Calculated properties

HSE06 predicts that Rb₂GeS₃ (space group C2/m, no. 12) has a computed least direct gap of 3.48 eV.

HSE06 gives CaBe₂N₂ (space group I4/mcm, no. 140) a computed least direct gap of 3.83 eV.

HSE06 predicts that CrUO₅(SO₄) (space group P2₁/c, no. 14) has a computed least direct gap of 3.87 eV.

HSE06 gives Cu2B3N3I2 (space group P321) a computed least direct gap of 3.37 eV.

HSE06 gives NiInAsO₆ (space group P3̄1c, no. 163) a computed least direct gap of 3.14 eV.

HSE06 predicts that In₂ThI₆ (space group P2₁/c, no. 14) has a computed least direct gap of 3.01 eV.

HSE06 predicts that indium sulfoiodide (InSI) (space group P2₁/c, no. 14) has a computed least direct gap of 2.90 eV.

HSE06 gives KAcTe2 (space group R-3m) a computed least direct gap of 2.98 eV.

HSE06+D3 predicts that cuprous mercuric iodide (Cu₂HgI₄) (space group P4̄2m, no. 111) has a computed least direct gap of 1.57 eV, a density of 6.32 g/cm³ and an energy above competing phases of 6 meV/atom. When Cu2HgI4 (I-42m) is measured, the band gap is 1.96 eV (film, optical measurement). When Cu2HgI4 (β, cubic) is measured, the density is 6.102 g/cm³.

HSE06 gives cotunnite hafnium dioxide (space group Pnma, no. 62) a computed least direct gap of 4.98 eV. In experiments on HfO2 (phase not stated), the smallest direct gap is 5.9 eV.

r²SCAN predicts that strontium diphosphate (Sr₂P₂O₇) (space group Pnma, no. 62) has a computed least direct gap of 5.88 eV.

HSE06 predicts that 2H-tin(IV) sulfide (space group P3̄m1, no. 164) has a computed least direct gap of 2.74 eV. Measurements on SnS2 (P-3m1) find a smallest direct gap of 2.88 eV (optical measurement).

HSE06 predicts that potassium aluminum tetrafluoride (KAlF₄) (space group P4/mbm, no. 127) has a computed least direct gap of 9.58 eV.

HSE06 gives LuSbO₄ (space group I4̄m2, no. 119) a computed least direct gap of 4.56 eV.

HSE06 gives Ga₄As₂Se₃ (space group Imm2, no. 44) a computed least direct gap of 1.51 eV.

HSE06 gives barium cyanamide (BaCN₂) (space group R3̄m, no. 166) a computed least direct gap of 5.08 eV.

HSE06 gives cubic cesium lead trichloride a computed least direct gap of 2.65 eV.

r2SCAN+rVV10 gives Na3YCl6 (space group Fddd) a computed least direct gap of 5.56 eV.

HSE06 predicts that CuGaI4 (space group I-4) has a computed least direct gap of 3.03 eV.

HSE06 gives CaMg₂As₂ (space group P3̄m1, no. 164) a computed least direct gap of 2.48 eV.

HSE06 gives zinc blende beryllium sulphide a computed least direct gap of 6.80 eV.

HSE06+D3 gives Cu₂CdI₄ (space group I4̄2m, no. 121) a computed least direct gap of 2.69 eV, a density of 5.71 g/cm³ and an energy above competing phases of 16 meV/atom.

HSE06 predicts that CaAgSF (space group Ibam, no. 72) has a computed least direct gap of 3.17 eV.

HSE06 predicts that Cs3CaSnCl7 (space group I4mm) has a computed least direct gap of 1.98 eV.